Calculated properties

Co3SeS5 [P2_1] | DFT-r2SCAN | volume: 14.7 Å³ per atom
Cs2TeSe3 [P21/c] | r2SCAN+rVV10 | magnetic moment: 0.00 μB per atom
LiCoC4O4 [P-43m] | G0W0 from r2SCAN | calculated band gap by G0W0: 6.70 eV
Y3Al [Pm-3m] | DFT-PBEsol | shear modulus: 35 GPa | Young's modulus: 87 GPa
Mg30SnSe32 [Pm-3m] | DFT-HSE06 | calculated band gap: 1.11 eV
RhCu2Be3 [P-3m1] | DFT-r2SCAN | bulk modulus: 175 GPa
Ce3O [P4/nmm] | DFT-PBEsol | density: 8.96 g/cm³ | energy above competing phases: 79 meV/atom | states at Fermi level: 1.77 per eV per atom
Ba2ZrSe2S2 [I4/mmm] | DFT-HSE06 | formation energy: -2.11 eV per atom
y-yttrium disilicate | DFT-r2SCAN | shear modulus: 63 GPa | Young's modulus: 160 GPa; vs experimental value: Y2Si2O7 (C2/m): shear modulus 65 GPa; Y2Si2O7 (beta (type C), C2/m): Young's modulus 188 GPa (ceramic, 300 K, nanoindentation)
Zr3TiWMnGe3 [Immm] | DFT-r2SCAN | density: 8.13 g/cm³ | energy above competing phases: 60 meV/atom | cohesive energy: 5.62 eV/atom | states at Fermi level: 0.50 per eV per atom
Ge3TeSe2 [P3m1] | DFT-HSE06 | calculated least direct gap: 0.90 eV
Mg3In4Al3SnSbN12 [P1] | DFT-r2SCAN | density: 5.31 g/cm³ | energy above competing phases: 33 meV/atom | cohesive energy: 4.33 eV/atom